First-principles data

zinc-blende GaP(110) surface, film thickness 11.5 Å
functional: DFT (LDA)
ionization potential: 5.50 eV
experiment: ionisation energy = 6.01 eV ((110) face)

monoclinic ordered Sn<sub>0.5</sub>Ge<sub>0.5</sub>SSe in C2/m, nanosheet, 1L
functional: r2SCAN+D3(BJ)
ionization potential: 6.11 eV

ordered GeS<sub>0.5</sub>Se<sub>0.5</sub>, nanosheet
functional: DFT-PBE
ionization potential: 4.30 eV

tetragonal AlGaN<sub>3</sub>Sc(110) surface in I4mm, film thickness 8.6 Å
functional: vdW-DF
ionization potential: 4.11 eV

rhombohedral Sc<sub>2</sub>Te<sub>3</sub> in R-3m, nanosheet, 2-layer slab
functional: DFT-HSE06
ionization potential: 5.55 eV

tetragonal BrKO<sub>4</sub>(001) surface in I4<sub>1</sub>/a, film thickness 9.8 Å
functional: RPBE
ionization potential: 7.18 eV

WMoTe4 in Cm, sheet, 2 layers
functional: HSE06@PBE
remark: doubtful
ionization potential: 4.89 eV

rhombohedral GdLiSe<sub>2</sub>(11-20) surface in R-3m, film thickness 8.1 Å
functional: DFT-PBEsol
ionization potential: 4.77 eV